First-principles data

hexagonal Mg3AgAl3Si2 (P-62m, no. 189) / isotropic Eliashberg theory in PBEsol / superconducting temperature by isotropic Eliashberg theory: 0.3 K
orthorhombic CsNbSe2S (Cmc2_1, no. 36) / r²SCAN+rVV10 / energy of formation: -1.22 eV/atom
tetragonal Cu2AuTaSe4 (P-42m, no. 111) / r²SCAN, averaged at 300 K / mean hole mass: 0.73 mₑ
hexagonal Ni3TlIn2 (P6/mmm, no. 191) / r²SCAN+rVV10 / density: 9.86 g/cm³ / energy above competing phases: 28 meV/atom / cohesive energy: 3.85 eV/atom / states at Fermi level: 0.43 per eV per atom
tetragonal Ca2CuH5 (I4mm, no. 107) / DFT (r2SCAN) / volume: 10.6 Å³/atom
tetragonal BiOCl (P4/nmm, no. 129) / hybrid DFT (HSE06) / calculated band gap: 3.56 eV; vs experiment: band gap = 3.2 eV (indirect)
NaInZrBr6 (R3) / vdW-DF-cx / net moment: 0.00 μB/atom
tetragonal ordered Rb0.5Li0.5Cl (I-42d, no. 122) / hybrid DFT (HSE06) / calculated least direct gap: 6.29 eV
rhombohedral YbNbN2 (R-3m, no. 166) / DFT-PBEsol / energy to lift an f electron into the empty bands, in the Hubbard-I limit: 5.7 eV
orthorhombic LiSH (Ama2, no. 40) / G0W0@r²SCAN / calculated least direct gap by G0W0 with spin-orbit coupling: 6.27 eV / calculated excess of the least direct gap over the band gap by G0W0 with spin-orbit coupling: 0.00 eV
Ta4Ni2H3 (P-4m2) / DFT (r2SCAN) / highest vibration at Γ, without the longitudinal shift: 1482 cm⁻¹ / lowest optical vibration: 75 cm⁻¹ / frequency of H in step with its own copies: 1359 cm⁻¹
tetragonal TlAuSe (P4/nmm, no. 129) / hybrid DFT (HSE06) / calculated least direct gap: 0.53 eV
WO3 (R3c) / r²SCAN+U / electronic permittivity: 5.24 / lowest optical vibration at Γ: 59 cm⁻¹ / highest vibration at Γ, with the longitudinal shift: 1073 cm⁻¹; vs experiment: WO3 (P21/c): electronic permittivity = 5 (300 K)
tetragonal CaCdSn2 (P4/mmm, no. 123), wavelength: 532, thickness: 10 / DFT-PBEsol / least plasma energy over polarisations: 6.96 eV / reflectance at 532 nm: 73 % / plasmonic quality −ε1/ε2 at 532 nm: 1.17 / lightness L*: 89 / redness a*: 1 / yellowness b*: 3
tetragonal CdIn2S4 (I-4, no. 82) / DFT (r2SCAN) / density: 4.25 g/cm³; vs experiment: CdIn2S4 (cadmoindite, Fd-3m): density = 4.85 g/cm³ (given as specific gravity)
tetragonal SrRe2O8 (P4/nbm, no. 125) / DFT (r2SCAN) / energy of formation: -2.19 eV/atom
alpha-TbB3O6 / r²SCAN+rVV10 / volume: 9.5 Å³/atom; vs experiment: volume = 9.72 Å³/atom (293 K, diffraction)
α-NaVO3 (C2/c) / a symmetry test for piezoelectricity / largest harvesting figure e31,f²/ε: 0.0 GPa / hydrostatic piezoelectric coefficient: 0.0 pC/N / largest piezoelectric shear coefficient: 0.0 pC/N / largest coupling of a shear thickness vibration: 0.0 %
LiTl4F5 (I4/m) / DFT (r2SCAN) / electronic permittivity by r2SCAN: 4.14
hexagonal Li3Sb / DFT (r2SCAN) / mean electron mass: 0.30 m_e
CdI2-type MgI2 (P-3m1) / optB86b-vdW / energy of formation: -1.09 eV/atom; vs experiment: formation enthalpy = -364.1 kJ/mol (quoted from a thermochemical compilation)
rhombohedral CaBiBr2 (R-3m, no. 166) / r²SCAN+rVV10 / volume: 34.5 Å³/atom
orthorhombic CaSi2B2O8 (Pnma, no. 62) / PBE0 / energy of formation: -2.89 eV/atom
monoclinic Pb5Sn(CO3)6 (Cm, no. 8) / DFT (r2SCAN) / energy of formation: -1.45 eV/atom